{"compound": "K2SnI6", "space_group": "P2_1/c, monoclinic", "method": "HSE03", "computed electronic band gap [eV]": 1.49}
{"compound": "Y3As4", "space_group": "I-43d", "method": "PET-OMat-S (machine-learned potential)", "elastic constant C11 [GPa]": 55.97, "elastic constant C12 [GPa]": 92.80, "elastic constant C44 [GPa]": -173.2}
{"compound": "B3 BeS", "system": "(001)-plane biaxial strain: -1%", "method": "SevenNet-l3i5 (machine-learned potential)", "strain energy [meV atom⁻¹]": 1.252, "avg. in-plane stress (+ = tension) [GPa]": -1.396}
{"compound": "ordered Hf0.25Zr0.5Ti0.25O2", "space_group": "C222, orthorhombic", "method": "HSE06", "computed smallest direct gap [eV]": 4.554}
{"compound": "GeNS3", "space_group": "R-3, rhombohedral", "method": "LDA", "remark": "doubtful", "D(E) averaged from about 0.2 eV below to about 0.2 eV above EF [states/eV per atom]": 0.224}
{"compound": "A15 V3Si", "space_group": "Pm-3n, cubic", "method": "r²SCAN", "Poisson's ratio νH in the Hill approximation": 0.427, "isotropic aggregate VP [km/s]": 6.512, "transverse wave speed cT in a polycrystalline solid [km/s]": 2.320, "elastic-constant Debye temperature TD [K]": 335.2, "measured": "Poisson's ratio 0.298, longitudinal speed of sound 7.12 km/s (by ultrasound), transverse speed of sound 3.819 km/s (ultrasonic), Debye temperature 330 K"}
{"compound": "Mn3Sn2", "space_group": "Pnma, orthorhombic", "system": "(001)-plane biaxial strain: -2.25%", "method": "r²SCAN", "magnetization M [μB/atom]": 1.80}
{"compound": "K2Mg2SbBi", "space_group": "P4mm", "method": "PET-OMAD-S (machine-learned potential)", "lowest optical phonon frequency at Γ (imaginary shown as negative) [1/cm]": 61.44}
{"compound": "CaMgGa4", "space_group": "P6/mmm, hexagonal", "method": "vdW-DF-cx", "remark": "doubtful: it includes the strain energy of another functional's geometry", "heat of formation [eV atom⁻¹]": -0.35}
{"compound": "VNb3C2N2", "space_group": "P3m1", "method": "r2SCAN+rVV10", "average volume per atom [Å3/atom]": 10.6}
{"compound": "HgF", "space_group": "I4/mmm, tetragonal", "method": "r2SCAN+D3(BJ)", "lowest optical phonon frequency at Γ (imaginary shown as negative) [1/cm]": 43.40}
{"compound": "NaZnCdInS4", "space_group": "P1, triclinic", "system": "P1 ordering, 80% unlike pairs", "method": "PBEsol", "remark": "doubtful: it relaxed to a cell whose proportions differ from the given one's by over 8%", "hole effective mass (harmonic mean over directions) [m_e]": 0.712, "relative energy vs. Cm ordering [meV atom⁻¹]": 7.004}
{"compound": "CdSiP2", "space_group": "I-42d", "system": "-0.8% uniaxial strain along [110]", "method": "WC", "effective mass of electrons [m_e]": 0.33}
{"compound": "Ni2Au3CuSn6", "space_group": "P-31c, trigonal", "system": "at 12 gigapascals", "method": "r²SCAN", "D(E) averaged from about 0.4 eV below to about 0.4 eV above EF [states/eV per atom]": 0.328}
{"compound": "Y2GaAl4Si", "space_group": "Amm2", "system": "+0.75% biaxial strain in the (001) plane", "method": "r2SCAN+SOC", "D(E) averaged from about 0.2 eV below to about 0.2 eV above EF [states/eV per atom]": 0.227}
{"compound": "GaNbO4", "space_group": "Cmmm, orthorhombic", "method": "r²SCAN", "transverse wave speed cT in a polycrystalline solid [km/s]": 4.284, "elastic-constant Debye temperature TD [K]": 641.9}